## tetragonal PtBe2 (I4/mmm)
DFT (r2SCAN) results
volume: 10.4 Å³/atom

## Li2MnOSe (Pmma)
DFT (r2SCAN) results
density: 4.15 g/cm³
energy above competing phases: -4 meV/atom
cohesive energy: 3.97 eV/atom

## orthorhombic Np3Rh4Ge4 (Immm)
DFT (r2SCAN) results
density: 11.57 g/cm³
energy above competing phases: 29 meV/atom
cohesive energy: 5.37 eV/atom
states at Fermi level: 0.53 per eV per atom

## orthorhombic LuMn6Al6 (Imm2)
DFT (r2SCAN) results
net moment: 0.00 μB/atom

## monoclinic MgAlSiN3 (P2_1)
hybrid DFT (HSE06) results
calculated band gap: 5.56 eV

## tetragonal SrCuF4 (I4/mcm)
r2SCAN+rVV10 results
net moment: 0.00 μB/atom

## cubic LiFeRh2 (Fm-3m)
DFT (PBE) results
energy of formation: -0.13 eV/atom

## cubic FeBe5 (F-43m)
DFT (r2SCAN) results
size of the spin polarisation at Fermi level: 0.0 %

## monoclinic CoCl2·2H2O (C2/m)
DFT (r2SCAN) results
largest atomic moment: 2.49 μB
magnetisation: 0.00 T
lead of parallel spins over the best other order: -95 meV per magnetic atom

## rhombohedral V2Ni3Pt3 (R-3m)
DFT (r2SCAN) results
largest atomic moment: 1.56 μB
magnetisation: 0.06 T
size of the spin polarisation at Fermi level: 34 %
lead of parallel spins over the best other order: -4 meV per magnetic atom

## NaFeAs (P4/nmm)
DFT (r2SCAN) results
volume: 18.9 Å³/atom

## tetragonal Ta2CrB2 (P4/mbm)
DFT (r2SCAN) results
shear modulus: 223.2 GPa
Young's modulus: 535 GPa

## monoclinic CaSe7O15 (Pm)
r2SCAN+rVV10 results
energy of formation: -0.99 eV/atom

## trigonal Rb2Al2Sb2O7 (P-3m1)
DFT (r2SCAN) results
volume: 18.1 Å³/atom

## hexagonal K3Mn2Sn2 (P6/mmm)
DFT (r2SCAN) results
density: 2.14 g/cm³
energy above competing phases: 465 meV/atom
cohesive energy: 1.97 eV/atom
states at Fermi level: 0.28 per eV per atom

## hexagonal Cs2HfBr6 (P6_3mc)
r2SCAN+rVV10 results
energy of formation: -1.92 eV/atom
experimental value: Cs2HfBr6 (Fm-3m): formation enthalpy = -1793 kJ/mol, or -2.065 eV/atom (298 K)

## orthorhombic Cs2MnFeCl6 (Amm2)
r2SCAN+rVV10 results
energy of formation: -1.87 eV/atom

## Sm2CdGe2 (P4/mbm)
DFT (PBE) results
energy of formation: -0.74 eV/atom

## orthorhombic SiOS (Cmc2_1)
r2SCAN+D4 results
energy of formation: -1.87 eV/atom

## monoclinic Na2MgFeF6 (C2/m)
DFT (r2SCAN) results
volume: 11.3 Å³/atom

## cubic Laves phase LuAl2 (Fd-3m)
DFT (r2SCAN) results
shear modulus: 73 GPa
Young's modulus: 172 GPa

## hexagonal LiDyS2 (P6_3mc)
DFT (r2SCAN) results
energy of formation: -2.10 eV/atom

## Pt4AlSi (P21/m)
DFT (r2SCAN) results
calculated band gap: 0.00 eV

## rhombohedral ordered Na2Se0.75S0.25 (R-3m)
DFT (r2SCAN) results
net moment: 0.00 μB/atom

## VRuPt (I41/amd)
DFT (r2SCAN) results
shear modulus: 142 GPa
Young's modulus: 360 GPa

## orthorhombic Sc3OsC4 (Immm)
DFT (r2SCAN) results
volume: 11.5 Å³/atom
experimental value: volume = 11.51 Å³/atom (293 K, diffraction)

## tetragonal FeGa2 (P4_2/mmc)
DFT (r2SCAN) results
largest atomic moment: 2.56 μB
magnetisation: 0.03 T
size of the spin polarisation at Fermi level: 71 %
lead of parallel spins over the best other order: -166.3 meV per magnetic atom

## NaBi(CO3)2 (P-42m)
DFT (r2SCAN) results
volume: 17.3 Å³/atom

## tetragonal Na3W2Mo2O13 (I4/mmm)
DFT (r2SCAN) results
density: 5.66 g/cm³
energy above competing phases: 39 meV/atom
cohesive energy: 5.59 eV/atom
states at Fermi level: 0.06 per eV per atom

## tetragonal Li2ZnSi4 (I-4)
hybrid DFT (HSE06) results
calculated band gap: 0.56 eV

## orthorhombic CsTlTiO3 (Cmcm)
HSEsol results
energy of formation: -2.25 eV/atom

## orthorhombic KAgO2 (Cmcm)
r2SCAN+rVV10 results
Debye mean of the sound speeds: 1.78 km/s
highest sound speed in any direction: 6.76 km/s
lowest sound speed in any direction: 0.97 km/s
acoustic impedance of a polycrystal: 15.9 MRayl
least lattice thermal conductivity at 300 K by Cahill's model: 0.60 W/(m K)